crystal & space group & case & method & remark & calculated band gap E_g [eV] & expt. \\
\hline
Ta2Co & I4/mcm, no. 140 & - & vdW-DF-C09 & - & 0.00 & band gap 0 eV (C16, a metal, no gap) \\
RbNiBiF6 & P3, no. 143 & - & HSE06 & - & 5.72 & - \\
InAl3Sb2As2 & Cm, no. 8 & (010) biaxial strain, ε = -0.8% & HSE06 & - & 0.71 & - \\
BiO2 & C2/c & +3% uniaxial strain along [001] & HISS & - & 2.98 & unstrained BiO2 (C2/c): optical gap 2.0 eV (at an unstated temperature) \\
anti-Ruddlesden–Popper Ca4As2O & I4/mmm, no. 139 & constrained to the Ca4P2O lattice & HSEsol & - & 1.78 & - \\
Cs2PtH4 & I4/mmm & - & PBEsol & - & 2.45 & - \\
ScGaN2 & P3m1, no. 156 & -1.5% strain applied along the [1-100] axis & r2SCAN & - & 2.60 & - \\
Hf5Se & C2/m, no. 12 & constrained to the Hf5Te lattice & LDA & - & 0.00 & - \\
CdSb2 & Pna21, no. 33 & - & HSE06 & - & 1.20 & - \\
Ni4Au & C2/m & - & WC & - & 0.00 & - \\
In2Al2N3Sb & C2, no. 5 & - & mBJ & doubtful: so small a gap may close between the k-points & 0.03 & - \\
Ir3Au & R-3m, no. 166 & (0001) biaxial strain, ε = +2% & HSE06 & - & 0.00 & - \\
In3As2 & P-3m1, no. 164 & - & HSE03 & - & 0.00 & - \\
SrMg2As2 & P-3m1 & +3% uniaxial strain along [0001] & GW (G0W0@PBEsol) & - & 1.98 & - \\
Mg3Sc4Al & P4/mmm, no. 123 & - & HISS & - & 0.00 & - \\
ScLiSSe & R3m, no. 160 & - & r2SCAN & - & 1.83 & - \\
W2V2Si3Ge & Pm, no. 6 & - & HISS & - & 0.00 & - \\
LaAlTe2 & Pm, no. 6 & -3.6% strain applied along the [001] axis & SCAN0 & - & 1.49 & - \\
In5Ga2AsSb6 & R3m, no. 160 & - & HSE03 & - & 0.00 & - \\
MgLaCu2 & Fm-3m, no. 225 & under biaxial strain of +3.6% in the (111) plane, other dimensions fixed & HSE06 & - & 0.00 & - \\
Cd4SeTe3 & R-3m, no. 166 & - & PBEsol & - & 0.00 & - \\
Sc4S3O4 & Amm2, no. 38 & - & HSE06 & - & 2.65 & - \\
aluminum orthoarsenate & I-4, no. 82 & - & MS-PBEl & - & 4.85 & - \\
CdMgSSe & R3m, no. 160 & (0001) biaxial strain, ε = -0.75% & PBEsol & - & 1.13 & - \\
HfTaAg & P4/nmm, no. 129 & - & mBEEF & - & 0.00 & - \\
K2SnBrI3 & Immm & - & r2SCAN & - & 1.02 & - \\
Ti3Au & P4/mmm, no. 123 & (001) biaxial strain, ε = +1% & HSE12s & - & 0.00 & unstrained Ti3Au (A15, Pm-3n): band gap 0 eV (a metal, no gap) \\
CdZnS2 & Pmn21, no. 31 & - & DD-RSH-CAM & - & 3.10 & - \\
ScIn2AuO6 & P-1 & - & vdW-DF-cx & - & 1.46 & - \\
AgCuF6 & R-3 & +2.4% biaxial strain in the (11-20) plane & r2SCAN & doubtful: two programs disagree under PBEsol & 0.93 & - \\
MgCdGe2As4 & I-4, no. 82 & +2% strain applied along the [100] axis & PBEsol & - & 0.19 & - \\
TaIrSi & F-43m & - & PBEsol & - & 0.76 & - \\